MgAl$_2$Te$_4$ [Fd$\bar{3}$m] by HSE06 -> calculated E$_g$^dir 1.42 eV, bandgap calculated with spin–orbit coupling (SOC) 1.07 eV
tetragonal SrCuO$_2$ by HSE06 -> calculated E$_g$^dir 2.71 eV [expt.: SrCuO2 (Cmcm): band gap = 1.42 eV (single crystal, 300 K, polarized absorption)]
BeB$_{12}$N$_2$ [R$\bar{3}$m] by HSE06 -> calculated E$_g$^dir 3.84 eV
Sr$_2$CaCd$_2$Sb$_2$F$_4$ [I4/mmm] by HSE06 -> calculated E$_g$^dir 1.78 eV, bandgap calculated with spin–orbit coupling (SOC) 1.44 eV
NaMg$_2$AlS$_4$ [I$\bar{4}$2m] by r2SCAN -> calculated E$_g$^dir 4.12 eV
NaCuTa$_2$O$_6$ [P4$_2$/nmc] by HSE06 -> calculated E$_g$^dir 1.33 eV, bandgap calculated with spin–orbit coupling (SOC) 1.28 eV
beta-Si3N4 [P63/m] by HSE06 -> calculated E$_g$^dir 6.01 eV [expt.: Si3N4 (c (cubic), Fd-3m): band gap = 4.8 eV]
Y$_3$CuGeS$_7$ [P6$_3$] by HSE06 -> calculated E$_g$^dir 2.86 eV [expt.: band gap = 2.12 eV (hexagonal, approximate value)]
gahnite (ZnAl$_2$O$_4$) by HSE06 -> calculated E$_g$^dir 5.99 eV
NaLiSi4N6 [P31] by r2SCAN -> calculated E$_g$^dir 5.06 eV
La$_2$Y$_2$O$_5$(O$_2$) [P$\bar{3}$m1] by HSE06 -> calculated E$_g$^dir 4.88 eV, bandgap calculated with spin–orbit coupling (SOC) 4.73 eV
B$_{13}$CN [P2$_1$/m] by r2SCAN+rVV10 -> calculated E$_g$^dir 3.10 eV